Task: estimate the SevenNet-0 (machine-learned potential) result for MoPt5Cu4 (P4/mmm).
Answer: formation energy per atom -0.2 eV atom⁻¹

Task: estimate the EAM (force field) result for Co3Ni2 (R-3m, rhombohedral).
Answer: bulk modulus B_0 178 GPa

Task: estimate the PET-OMat-S (machine-learned potential) result for PbS (lead(II) sulfide) (R3m, rhombohedral).
Answer: V/N 33 A^3/atom
In experiments on PbS (Fm-3m), the volume is 25.91 Å³/atom (150 K, diffraction).

Task: estimate the DFT (r2SCAN) result for SrCa3Hf4Sb8 (R-3m, rhombohedral) (P = 2 GPa).
Answer: ΔV/V -3.146 %

Task: estimate the hybrid DFT (HSE06) result for MgGaF5 (C2/c, monoclinic) (under biaxial strain of -2.4% in the (100) plane).
Answer: conduction-band effective mass 0.56 m₀

Task: estimate the BEEF-vdW result for MnPSe4 (C2/m) (remark: doubtful: it includes the strain energy of another functional's geometry).
Answer: formation energy per atom -0.2 eV atom⁻¹

Q: What does rev-vdW-DF2 give for TiMnTe4 (C2/m, monoclinic) (ε_biax = +1.6% in the (100) plane, all other strains zero)?
A: The theoretical E_g is 0.0 eV.

Q: What does DFT-PBEsol give for TlCoCl3 (thallium cobalt trichloride) (P6_3/mmc, hexagonal) (90° spin-spiral state)?
A: The total magnetic moment per atom is 0.0 μB per atom.

Q: What does r2SCAN+rVV10 give for WSn2S3Te2Se (Cm) (remark: doubtful: it includes the strain energy of another functional's geometry)?
A: The formation energy per atom is -0.3 eV atom⁻¹.

Task: estimate the PET-OMat-S (machine-learned potential) result for CoIn3 (P42/mnm) (+2.25% uniaxial strain along [110]).
Answer: V/N 21 A^3/atom
In experiments on unstrained CoIn3 (P42/mnm), the volume is 20.70 Å³/atom (diffraction).

Task: estimate the hybrid DFT (HSE06) result for Cu2CdSiTe4 (C2).
Answer: median energy of optical transitions 4.707 eV and relative energy E_rel (reference: I-42m ordering) 16.32 meV per atom

Q: What does r2SCAN+rVV10 give for Au4Pb (I4/mmm) (remark: doubtful: it includes the strain energy of another functional's geometry)?
A: The formation energy per atom is 0.2 eV atom⁻¹.